Calculated properties

wulfenite (PbMoO4) (space group I41/a) by DFT-r2SCAN => Fröhlich α (electrons) 4.32, electron polaron stabilization energy 167 meV, hole–LO-phonon Fröhlich coupling α_h 4.39, binding energy of the hole polaron 172 meV, average longitudinal optical (LO) phonon energy 37 meV
tetragonal NbGa₂Al (space group #119) by DFT-r2SCAN => highest phonon energy ħω_max 41 meV
costibite CoSbS (space group #31), electron transport by HSE06 with spin–orbit coupling => (S²σ/τ)_max at room temperature 14 ×10¹⁰ W/(m K² s), (S²σ/τ)_max at T = 600 K 51 ×10¹⁰ W/(m K² s), (S²σ/τ)_max at T = 900 K 92 ×10¹⁰ W/(m K² s)
monazite SmPO₄, 300 K by DFT-r2SCAN => lattice thermal conductivity 3.5 W/mK, isotope-pure lattice thermal conductivity (LTC) 3.5 W/mK, phonon thermal conductivity for a grain size of 100 nm 2.7 W/mK, thermal diffusivity α (lattice only) 1.5 mm²/s, C_V/V 2.33 MJ/(m³ K), anharmonic phonon line width in % of frequency (heat-capacity-weighted average) 1.8 [experiment: thermal conductivity 2.87 W/(m K) (polycrystal, 298 K, from thermal diffusivity)]
orthorhombic Sr₂Ge, 600 K by DFT-r2SCAN => lattice thermal conductivity κ_L of an individual 100 nm crystallite along the a axis 0.63 W/mK, phonon thermal conductivity in the b direction inside one 100 nm grain 0.64 W/mK, κ_L along c in a single 100 nm grain 0.68 W/mK
rhombohedral ordered GeTe₀.₅Se₀.₅ (space group #160), 600 K by r²SCAN+rVV10 => cubic force at classical thermal amplitudes (% of harmonic) 27, four-phonon scattering as a percentage of all scattering of heat-carrying phonons 18, percentage contribution of tunneling to thermal conductivity 7
orthorhombic CsTeF₅ (space group #62) by DFT-r2SCAN => avg. on-site spring constant k of Cs 28 N/m, avg. on-site spring constant k of Te 509 N/m, avg. on-site spring constant k of F 115 N/m
HoCrTeO6 (space group P-31c) by r²SCAN+U => pressure coefficient of the highest-frequency mode 4.7 cm-1/GPa, Grueneisen coefficient of the highest-lying vibrational mode 1.03, lowest Grüneisen parameter among modes from 50 cm-1 upward -0.69, B_0 163 GPa
rhombohedral GaGeSe (space group #166), electron transport by r²SCAN with spin–orbit coupling (remark: The undoped crystal's own electrons and holes change the coefficient by 10 μV/K or more up to 10¹⁸ per cm³ at 900 K, and the second set's often at heavier doping and lower temperature too. Those values hang on the gap, and on giving electrons and holes the same relaxation time. r2SCAN usually makes a gap too narrow. HSE06 gives these bands a gap of 0.98 eV) => (S²σ/τ)_max at room temperature subject to abs(S) ≥ 100 μV/K 1.2 ×10¹⁰ W/(m K² s), (S²σ/τ)_max at T = 600 K subject to abs(S) ≥ 100 μV/K 30 ×10¹⁰ W/(m K² s)
orthorhombic Ca₂NbO₃N (space group #36), holes in the valence band by HSE06 with spin–orbit coupling => Seebeck coefficient (1e+18 cm⁻³ doping, 300 K) 775 uV/K, Seebeck coefficient (1e+19 cm⁻³ doping, 300 K) 577 uV/K, Seebeck coefficient (1e+20 cm⁻³ doping, 300 K) 379 uV/K, Seebeck coefficient (1e+21 cm⁻³ doping, 300 K) 189 uV/K
CTGS (Ca₃Ga₃TaSi₂O₁₄) by DFT-r2SCAN => specific heat capacity at constant volume c_V (T = 298 K) 0.520 kJ/(kg K)
monoclinic BaGaTaO₅ (space group #15), electron transport by HSE06 with spin–orbit coupling => Seebeck coefficient (1e+18 cm⁻³ doping, 300 K) -464 uV/K, Seebeck coefficient (1e+19 cm⁻³ doping, 300 K) -270 uV/K, Seebeck coefficient (1e+20 cm⁻³ doping, 300 K) -110 uV/K, Seebeck coefficient (1e+21 cm⁻³ doping, 300 K) -56 uV/K
trigonal ScSiTe₃ (space group #162), electron transport by r²SCAN with spin–orbit coupling (remark: The undoped crystal's own electrons and holes change the coefficient by 10 μV/K or more up to 10¹⁸ per cm³ at 600 K and up to 10¹⁹ at 900 K, and the second set's often at heavier doping and lower temperature too. Those values, of which some even have their sign reversed, hang on the gap, and on giving electrons and holes the same relaxation time. r2SCAN usually makes a gap too narrow. HSE06 gives these bands a gap of 0.97 eV) => Seebeck coefficient (1e+18 cm⁻³ doping, 300 K) -550 uV/K, Seebeck coefficient (1e+19 cm⁻³ doping, 300 K) -355 uV/K, Seebeck coefficient (1e+20 cm⁻³ doping, 300 K) -177 uV/K, Seebeck coefficient (1e+21 cm⁻³ doping, 300 K) -50 uV/K
orthorhombic ordered Hf₀.₅Zr₀.₅O₂ (space group #65) by DFT-r2SCAN => hole Fröhlich mass 2.0 m_0, electron Fröhlich mass 1.2 m_0
orthorhombic NiGe (space group Pnma) by DFT-r2SCAN => resistivity ρ_a at room temperature 11 μΩ-cm, 300 K resistivity in the b direction 9.8 μΩ-cm, ρ_c(300 K) 12 μΩ-cm [experiment: NiGe (Pnma): resistivity 16 μΩ cm (film, germanide formed on Ge at 300-500 C), resistivity 14.6 μΩ cm (film, 73 nm, 295 K)]
tetragonal Zn₂SiSe₄ (space group #121) by DFT-r2SCAN => minimum silicon–selenium bond distance d_min 2.28 angstrom, minimum zinc–selenium bond distance d_min 2.46 angstrom